Simulation summary

Sn2Pb2S3Se [Cm] | PET-OMat-S (machine-learned potential) | highest zone-centre vibration of the computed cell 208.3 cm⁻¹
ZrSiC$_{2}$ [P3m1], under 7.5 GPa | r2SCAN meta-GGA | lattice constant a 3.330 Å | lattice constant c 5.338 Å | density 4.643 g/cm³ | mean distance to the nearest neighbour 1.930 Å | shortest distance from Si to its first shell of neighbours 1.832 Å | longest distance from Si to its first shell of neighbours 1.983 Å
SnAlNb$_{6}$ [Pm$\bar{3}$] | HSEsol | density of states within about 0.2 eV of the Fermi level 1.006 states/eV per atom
YMg$_{5}$ [P4/mmm] | optB88-vdW (remark: doubtful: it includes the strain energy of another functional's geometry) | energy of formation -0.03 eV/atom
ringwoodite (dimagnesium silicate), biaxially strained by -1.2% in the (001) plane | r2SCAN meta-GGA (remark: without LO-TO splitting) | top optical phonon 847 cm-1; vs observed: unstrained Mg2SiO4 (Fd-3m): highest zone-centre phonon 834 cm⁻¹ (Raman)
KHg2InSe4 [I222] | r2SCAN meta-GGA | longest distance from Se to its first shell of neighbours 2.612 Å
Cr$_{3}$N [P6$_{3}$22], under biaxial strain of -4.5% in the (0001) plane, other dimensions fixed | PET-OMat-S (machine-learned potential) (remark: without LO-TO splitting) | top optical phonon 764 cm-1
GaInSe$_{2}$Te [Cm], biaxially strained by -2.25% in the (001) plane | optPBE-vdW | volume 28.7 Å³/atom